Calculated properties

| crystal | space group | system | theory | remark | atomic volume [Å³/atom] | experiment |
|---|---|---|---|---|---|---|
| beta-Sn | I41/amd | -1% biaxial strain in the (001) plane | PET-MAD-S 1.6 (machine-learned potential) | - | 27.2 | unstrained Sn (I41/amd): volume = 27.06 Å³/atom (298 K, diffraction) |
| L12 Ag3Au | Pm-3m | - | r2SCAN | - | 17.3 | - |
| CsSnI2Br | P4/mmm, no. 123 | +0.8% biaxial strain parallel to (001) | LDA | - | 42.2 | - |
| PtCu | P4/mmm, no. 123 | pressure: 9 GPa | MEAM (force field) | - | 12.9 | - |
| YSi2NbO8 | I-4m2, no. 119 | - | MACE-MPA-0+D3(BJ) (machine-learned potential) | - | 11.3 | - |
| Mg6Zn2AlN | P4/mmm, no. 123 | - | PET-OMat-S (machine-learned potential) | - | 21.6 | - |
| In2S3 | R-3m, no. 166 | uniaxial strain ∥ [1-100]: +2% | LDA | - | 21.4 | unstrained In2S3 (R-3c): volume = 21.83 Å³/atom (diffraction) |
| ZrMoS4 | Cm, no. 8 | - | r2SCAN+D3(BJ) | - | 19.7 | - |
| Ti4Al2CN | P-3m1, no. 164 | - | PBE | - | 13.6 | - |
| BaSr2Ti3O9 | P-3m1, no. 164 | +1% biaxial strain parallel to (0001) | rigid-ion Morse (force field) | - | 12.5 | - |
| TiNb2TaC4 | P2/m, no. 10 | uniaxial strain ∥ [010]: +3.6% | PBEsol | - | 10.9 | - |
| NiFe | P4/nmm, no. 129 | +2% biaxial strain parallel to (110) | PBE | - | 11.4 | unstrained NiFe (P4/mmm): volume = 11.49 Å³/atom (diffraction) |
| TiHfC2 | P63mc, no. 186 | - | PBE | - | 13.0 | - |
| Ge5Sn3 | P3m1, no. 156 | -2% biaxial strain parallel to (11-20) | GFN1-xTB (tight binding) | - | 26.8 | - |
| Ge3Sb2S3Te3 | Cm, no. 8 | - | r2SCAN | - | 28.4 | - |
| YSi2 | P6/mmm, no. 191 | +1% biaxial strain parallel to (0001) | LDA | - | 18.3 | unstrained YSi2 (P6/mmm): volume = 17.71 Å³/atom (diffraction) |
| Ga2PCl | P-6m2, no. 187 | - | rev-vdW-DF2 | - | 28.5 | - |
| Y-123 (YBa2Cu3O7) | - | uniaxial strain ∥ [100]: +1% | PBEsol | - | 13.0 | unstrained YBa2Cu3O7 (Pmmm): volume = 13.30 Å³/atom (diffraction) |
| HfO2 | C2/m, no. 12 | -1.6% biaxial strain parallel to (100) | PET-OMAD-S (machine-learned potential) | - | 14.1 | unstrained HfO2 (P21/c): volume = 11.53 Å³/atom (diffraction) |
| RuRhAl2 | P4/mmm | - | vdW-DF-cx | - | 13.4 | - |
| PbSbAsO6 | P312, no. 149 | - | WC | - | 14.0 | - |
| Ba2ZrTiO6 | Pmm2, no. 25 | uniaxial strain ∥ [001]: -0.75% | rigid-ion Morse (force field) | doubtful | 13.8 | - |
| WReS2Se2 | P-6m2, no. 187 | - | optB88-vdW | - | 20.0 | - |
| Bi2Os2O7 pyrochlore | - | -0.75% biaxial strain parallel to (001) | PBEsol | - | 12.5 | - |
| AuBiTeSe | R3m, no. 160 | - | PBEsol | - | 25.4 | - |
| Cd5Pb3Te8 | Cm | - | PET-MAD-S 1.6 (machine-learned potential) | - | 36.0 | - |
| InGaSb2 | Cm, no. 8 | ordered P1 structure | PBEsol | - | 31.5 | - |
| CaSi2 | P4132, no. 213 | - | PBE | - | 21.6 | CaSi2 (P-3m1): volume = 22.25 Å³/atom (diffraction) |
| Si3Ge2Sn | P3m1 | -0.5% biaxial strain in the (0001) plane | LDA | - | 22.1 | - |
| Ti2HfO5 | Cm, no. 8 | +2.4% biaxial strain parallel to (001) | MACE-MPA-0 (machine-learned potential) | - | 12.6 | - |
| rock-salt TiN | Fm-3m | - | PBE | - | 9.6 | volume = 9.51 Å³/atom (diffraction) |
| Na2GeO3 | Cmc21, no. 36 | +2.25% biaxial strain parallel to (001) | SevenNet-l3i5 (machine-learned potential) | - | 14.8 | unstrained Na2GeO3 (Cmc21): volume = 13.83 Å³/atom (diffraction) |